Simulation summary

Crystal & Space group & System & Theory & Result & measured \\
\hline
rhombohedral MgZnHfSnO6 & R3 & +2.4% strain applied along the [0001] axis & GW (G0W0 from PBE) & theoretical smallest valence-to-conduction band gap at the same k-point 4.949 eV & - \\
hexagonal LiO & P63/mmc & - & HSE06@PBE & theoretical smallest valence-to-conduction band gap at the same k-point 4.226 eV & optical gap 3.0 eV (powder, 295 K, UV/Vis diffuse reflectance) \\
MgZn2O3 & P3m1 & P3m1 order with 17% unlike pairs & HSE06@PBE & theoretical smallest valence-to-conduction band gap at the same k-point 2.997 eV & MgZn2O3 (alloy, P63mc): band gap 3.99 eV (film, optical transmission) \\
cubic Pr3Tl & Pm-3m & constrained to the La3Tl lattice & PBE & net magnetic moment μ 2.12 μ_B/atom & unstrained Pr3Tl (Pm-3m): saturation moment per atom 0.563 μB (approximate value, per Pr atom) \\
hexagonal Zr2TiC & P63/mmc & biaxial ε∥ = +1.6%, (0001) plane & PBEsol & relative change in the (0001) interplanar spacing -1.079 % & - \\
HfTi3Si4 & Pm & - & MS2 & near-Fermi-level density of states (DOS, window half-width ≈ 0.2 eV) 0.269 states/eV per atom & - \\
Mo3Al8 & C2/m & -3% uniaxial strain along [010], other dimensions held & r²SCAN & average nearest-neighbour interatomic distance 2.585 Å; shortest Mo nearest-neighbour distance 2.509 Å; maximum first-shell Mo–neighbour separation r_max 2.990 Å & - \\
monoclinic GeSi8C3 & Cm & +2% strain applied along the [001] axis & AM05 & near-Fermi-level density of states (DOS, window half-width ≈ 0.4 eV) 0.146 states/eV per atom & - \\
CaZrPd4P4 & C2/m & +1% biaxial strain in the (100) plane, other dimensions held & LAK & near-Fermi-level density of states (DOS, window half-width ≈ 0.2 eV) 0.306 states/eV per atom & - \\
hexagonal NbMoSe2Te2 & P-6m2 & biaxial ε∥ = -2%, (0001) plane & rev-vdW-DF2 & relative change in the (0001) interplanar spacing 1.859 % & - \\
hexagonal VReS4 & P-6m2 & - & r²SCAN+rVV10 & near-Fermi-level density of states (DOS, window half-width ≈ 0.2 eV) 0.930 states/eV per atom & - \\
TaSnS2 & P63/mmc & - & r²SCAN & atomic volume 21.0 Å3/atom & volume 20.49 Å³/atom (diffraction) \\